r2SCAN+rVV10 run on MnNiSe2 (P-4m2, no. 115) (remark: doubtful: it relaxed to a cell whose proportions differ from the given one's by over 8%) finished: net magnetic moment = 0.75 μB per atom
mBJ run on NiRe2O8 (P-3m1, no. 164), +3% biaxial strain parallel to (0001), zero out-of-plane strain finished: net magnetic moment = 0.18 μB per atom
GGA-PBEsol run on BaIrSiO6 (P312, no. 149), +1% strain applied along the [11-20] axis finished: net magnetic moment = 0.14 μB per atom
LDA run on TiCu3Al2 (P4/mmm, no. 123) finished: net magnetic moment = 0.06 μB per atom
r2SCAN+rVV10 run on rhombohedral LaFeO3, +2.4% biaxial strain parallel to (0001), zero out-of-plane strain finished: net magnetic moment = 1.00 μB per atom [experiment: unstrained LaFeO3 (orthorhombic perovskite, Pnma): saturation moment per atom 0.0088 μB (single crystal, in a saturating field, weak ferromagnetic moment of canted antiferromagnet)]
SOGGA11 run on half-Heusler ErPtBi finished: net magnetic moment = 0.92 μB per atom
HSE06 run on Na2MnSnS4 (I-4, no. 82), +3% biaxial strain parallel to (001), zero out-of-plane strain finished: net magnetic moment = 0.00 μB per atom
HSE12 run on CoPt2Ni (P2/m), -1.2% biaxial strain in the (001) plane finished: net magnetic moment = 0.88 μB per atom
r²SCAN run on ordered Hf0.5Ti0.5Fe2 (F-43m, no. 216) (remark: doubtful) finished: net magnetic moment = 1.19 μB per atom
r2SCAN+rVV10 run on Co2Pd5Pt (I4/mmm) finished: net magnetic moment = 0.82 μB per atom
r2SCAN+rVV10 run on MnFePtAl (F-43m, no. 216) (remark: doubtful: the run may have ended in a false, metastable or unconverged electronic or spin state) finished: net magnetic moment = 1.45 μB per atom
r2SCAN+SOC run on L12 MnNi3, -2% strain applied along the [001] axis finished: net magnetic moment = 1.38 μB per atom [experiment: unstrained MnNi3 (Cu3Au type, Pm-3m): saturation moment per atom 1.1 μB (0 K, ordered state)]
LDA run on Mo3Rh2Co (P-6m2, no. 187), P = 2 GPa finished: net magnetic moment = 0.06 μB per atom
HSE06 run on CeCuGe (P63/mmc), -0.8% biaxial strain in the (0001) plane finished: net magnetic moment = 0.34 μB per atom [experiment: unstrained CeCuGe (P63/mmc): saturation moment per atom 0.4 μB (powder, 4.2 K, magnetization to 35 T extrapolated to zero field)]
r²SCAN run on Cs2KMoBrF5 (I4mm, no. 107) finished: net magnetic moment = 0.30 μB per atom
vdW-DF-C09 run on FeAl (Cmcm, no. 63) finished: net magnetic moment = 0.84 μB per atom